Calculated properties

iron vanadium silicide (Fe$_{2}$VSi) (Fm$\bar{3}$m)
functional: DFT-r2SCAN
highest magnetic moment on any atom: 1.45 μ_B
magnetisation μ$_{0M}$: 0.00 T
magnitude of the spin polarization at the Fermi level: 0.00 %

Cr3CoNiGeC (F-43m)
functional: DFT-r2SCAN
highest magnetic moment on any atom: 2.15 μ_B
magnetisation μ$_{0M}$: 0.16 T
magnitude of the spin polarization at the Fermi level: 10 %
FM stabilisation energy against the most favourable competing order: -78 meV per magnetic atom

intermetallic CrZn (Fd$\bar{3}$m)
functional: DFT-r2SCAN
highest magnetic moment on any atom: 3.31 μ_B
magnetisation μ$_{0M}$: 0.00 T
magnitude of the spin polarization at the Fermi level: 0.00 %
FM stabilisation energy against the most favourable competing order: -369 meV per magnetic atom

cerium manganese chloride (CeMnCl$_{6}$) (P2/c)
functional: DFT-HSE06
highest magnetic moment on any atom: 4.48 μ_B
magnetisation μ$_{0M}$: 0.00 T
FM stabilisation energy against the most favourable competing order: -8 meV per magnetic atom

magnesium iron oxide (Mg$_{3}$Fe$_{9}$O$_{16}$) (P2)
functional: r2SCAN+U
highest magnetic moment on any atom: 3.94 μ_B
magnetisation μ$_{0M}$: 0.16 T
FM stabilisation energy against the most favourable competing order: -213 meV per magnetic atom

intermetallic Ti$_{2}$CoPd$_{5}$ (Cmcm)
functional: DFT-r2SCAN
highest magnetic moment on any atom: 1.74 μ_B
magnetisation μ$_{0M}$: 0.08 T
magnitude of the spin polarization at the Fermi level: 73 %
FM stabilisation energy against the most favourable competing order: 33.8 meV per magnetic atom

Mn2Te2Se (C2/m)
functional: HSE06+D3
remark: the magnetic order is undecided
highest magnetic moment on any atom: 4.29 μ_B
magnetisation μ$_{0M}$: 0.03 T
FM stabilisation energy against the most favourable competing order: -34 meV per magnetic atom

CuPt3CrS5 (P1)
functional: r2SCAN+rVV10
remark: the magnetic order is undecided
highest magnetic moment on any atom: 2.69 μ_B
magnetisation μ$_{0M}$: 0.00 T
FM stabilisation energy against the most favourable competing order: 0.0 meV per magnetic atom

intermetallic TaFe$_{3}$ (I$\bar{4}$2d)
functional: DFT-r2SCAN
highest magnetic moment on any atom: 3.15 μ_B
magnetisation μ$_{0M}$: 1.47 T
magnitude of the spin polarization at the Fermi level: 4 %
FM stabilisation energy against the most favourable competing order: 137 meV per magnetic atom

calcium nickel cobalt nitride (Ca$_{2}$NiCoN$_{2}$) (Pmmm)
functional: DFT-r2SCAN
highest magnetic moment on any atom: 1.38 μ_B
magnetisation μ$_{0M}$: 0.00 T
FM stabilisation energy against the most favourable competing order: -142 meV per magnetic atom

titanium palladium silicide (TiPd$_{3}$Si$_{3}$) (Pnma)
functional: DFT-r2SCAN
highest magnetic moment on any atom: 0.47 μ_B
magnetisation μ$_{0M}$: 0.00 T
magnitude of the spin polarization at the Fermi level: 0.00 %
FM stabilisation energy against the most favourable competing order: -6 meV per magnetic atom

manganese cobalt nickel silicide (MnCoNi$_{2}$Si$_{2}$) (P$\bar{3}$m1)
functional: DFT-r2SCAN
highest magnetic moment on any atom: 3.49 μ_B
magnetisation μ$_{0M}$: 0.00 T
magnitude of the spin polarization at the Fermi level: 0.00 %
FM stabilisation energy against the most favourable competing order: -42 meV per magnetic atom

iron indium rhodium oxide (Fe$_{3}$InRh$_{2}$O$_{9}$) (R$\bar{3}$c)
functional: r2SCAN+U
highest magnetic moment on any atom: 3.76 μ_B
magnetisation μ$_{0M}$: 0.00 T
FM stabilisation energy against the most favourable competing order: -231 meV per magnetic atom

cobalt iridium sulfide (CoIr$_{2}$S$_{5}$) (C2/c)
functional: r2SCAN+rVV10
remark: the magnetic order is undecided
highest magnetic moment on any atom: 1.35 μ_B
magnetisation μ$_{0M}$: 0.09 T
magnitude of the spin polarization at the Fermi level: 91 %
FM stabilisation energy against the most favourable competing order: 3 meV per magnetic atom

FeNi2 (Cmcm)
functional: DFT-r2SCAN
highest magnetic moment on any atom: 3.06 μ_B
magnetisation μ$_{0M}$: 1.50 T
magnitude of the spin polarization at the Fermi level: 47 %
FM stabilisation energy against the most favourable competing order: 48 meV per magnetic atom
observed: FeNi2 (alloy, Fm-3m): saturation moment per atom 1.444 μB (2 K, SQUID)

magnesium ruthenium oxide (Mg$_{3}$RuO$_{5}$) (Cmcm)
functional: DFT-r2SCAN
remark: the magnetic order is undecided
highest magnetic moment on any atom: 1.15 μ_B
magnetisation μ$_{0M}$: 0.00 T
FM stabilisation energy against the most favourable competing order: -0.9 meV per magnetic atom